When tetragonal CsAuCl3 perovskite is calculated with PBEsol (remark: without LO-TO splitting), the highest zone-center phonon frequency is 335 cm⁻¹.
We ran PET-OMAD-S (machine-learned potential) on gamma-TiAl in P4/mmm and found that its lowest optical phonon at the zone centre (negative if imaginary) is 267.6 cm⁻¹.
We ran AM05 on hexagonal close-packed Re ((0001) biaxial strain, ε = +1.2%) and found that its resistivity times mean free path, ρλ (along c) is 4.535 10⁻¹⁶ Ω m², its energy relative to the unstrained cell is 9.600 meV/atom and its mean in-plane stress, positive in tension is 8.656 GPa.
When NaN3 in R-3m (pressure: 6 GPa) is calculated with r2SCAN, the lattice constant a is 3.330 Å, the lattice constant c is 15.21 Å, the density is 2.218 g/cm³, the mean distance to the nearest neighbour is 1.469 Å, the shortest distance from Na to its first shell of neighbours is 2.355 Å and the longest distance from Na to its first shell of neighbours is 2.355 Å. When NaN3 (NaHF2 type, R-3m) at ambient pressure is measured, a = 3.63, c = 15.2 Å (hexagonal axes). When NaN3 (R-3m) at ambient pressure is measured, the density is 1.85 g/cm³ (298 K).
We ran PET-OMAD-S (machine-learned potential) on BeMgZnTe3 in P3m1 and found that its elastic constant C44 is 15.76 GPa, its Poisson's ratio (Hill average) is 0.309, its longitudinal speed of sound in a polycrystal is 3.861 km/s, its transverse speed of sound in a polycrystal is 2.030 km/s and its elastic Debye temperature is 223.5 K.
When Pb2MgS2Se in P-3m1 is calculated with PBEsol, the volume is 23.8 Å³ per atom.
We ran PET-OMAD-S (machine-learned potential) on alpha-MoB2 (pressure: 20 GPa) and found that its elastic constant C44 is 213.4 GPa, its Poisson's ratio (Hill average) is 0.257, its longitudinal speed of sound in a polycrystal is 9.036 km/s, its transverse speed of sound in a polycrystal is 5.168 km/s and its elastic Debye temperature is 853.0 K. Experiment gives MoB2 (phase not stated) at ambient pressure a Debye temperature of 534 K (calorimetric, low-temperature heat capacity).
When tetragonal PtS (uniaxial strain ε = -1.5% along [001]) is calculated with PBEsol, the bulk modulus is 154 GPa.
We ran AM05 on Al2CGe in P63/mmc (remark: doubtful) and found that its density of states within about 0.2 eV of the Fermi level is 0.114 states/eV per atom.
We ran TPSS on BaSn in Cmcm and found that its density of states within about 0.2 eV of the Fermi level is 0.444 states/eV per atom and its mean Fermi velocity is 2.953 10⁵ m/s.
When pyrite-type RhSe2 in Pa-3 is calculated with r2SCAN, the density of states within about 0.4 eV of the Fermi level is 0.662 states/eV per atom.
We ran LDA on fluorite-type SrCl2 and found that its calculated band gap is 4.98 eV. Experiment gives it a band gap of 7.5 eV (Cl K and L2).
We ran MACE-MPA-0 (machine-learned potential) on RuIrGeTi in P4mm (remark: doubtful: the cell is unstable against strain in DFT) and found that its elastic constant C44 is 77.09 GPa and its Poisson's ratio (Hill average) is 0.392.
When Mg2SiGeO6 in R3 is calculated with PBEsol, the formation energy is -2.56 eV per atom.
When AlNbCP in P3m1 is calculated with PBEsol, the elastic Debye temperature is 448.5 K.
We ran r2SCAN on ceria (CeO2) (remark: doubtful) and found that its mean electron effective mass is 3.27 electron masses.